DFT results

Formula; Symmetry; Case; measured; Theory; Computed energy gap [eV]
Rb2AgAuH6; I4/mmm, #139; (100) face, 8.7 Å thick layer; -; HSE; 3.5
ZrPt8; I4/mmm; (110) surface, 11.9 Å film; -; HSE; 0.0
spinel zinc aluminum selenide; -; -; ZnAl2Se4 (I-4): band gap 3.52 eV (13 K, optical energy gap); evGW0@PBEsol; 2.5
Ag7Cu3; P4mm, #99; -; -; HSE; 0.0
WPt3CuAg; I4/mmm, #139; -; -; GGA-PBEsol; 0.0
BaFe2H6; P6/mmm, #191; (10-11) face, 6.2 Å thick layer; -; HSE; 0.0
FeSeS; P2_1/c, #14; (010) face, 8.3 Å thick layer; -; TASK; 0.5
Sb3Te2Se2; C2/m, #12; -; -; HSE; 0.0
HfP2O6ClF; P3m1; -; -; LDA; 4.9
Bi5Sb7; -; slab model of the (010) surface, thickness ≈ 13 Å, indexed as {11-20} in the underlying hexagonal cell, Sn substituted for the outermost Sb; -; HSE; 0.0
YbNiGa; Pnma, #62; -; -; HSE; 0.0
La2PdAl6; -; slab model of the (10-10) surface, ~10 Å thick, indexed on the ordered crystal's axes, outermost Al replaced by Ga; -; optB88-vdW; 0.0
HfZrAg; P4/mmm, #123; (110) face, 9.0 Å thick layer; -; HSE; 0.0
SrCaGa2; Amm2; (110) surface, 9.1 Å film; -; HSE; 0.0
MnCoGa; I4mm, #107; (110) face, 8.3 Å thick layer; -; HSE; 0.0
BaPtZn3; I4mm; (100) surface, 4.4 Å film; -; GGA-PBEsol; 0.0
Mg3Gd2Ni2; Cmmm; -; -; GGA-PBEsol; 0.0
CuHfP2; P4/nmm, #129; -; -; WC; 0.0
KLi2Sb; Pmmn, #59; (010) face, 14.0 Å thick layer; -; HSE; 1.5
Ir4Co6NiPtAl4; Fmmm; -; -; PBEsol+DMFT; 0.0
InGa2TeSe2; Cm, #8; ultrathin sheet, thickness 1 layer; -; HSE12s; 2.1
Mn2Co3NiAu2N; Fmm2; -; -; LDA; 0.0
HfSn3S4Se4; Cm; sheet, 1 layer; -; HSEsol+SOC; 1.0
FeIr2Rh; I4/mmm, #139; (100) face, 7.6 Å thick layer; -; r2SCAN+rVV10; 0.0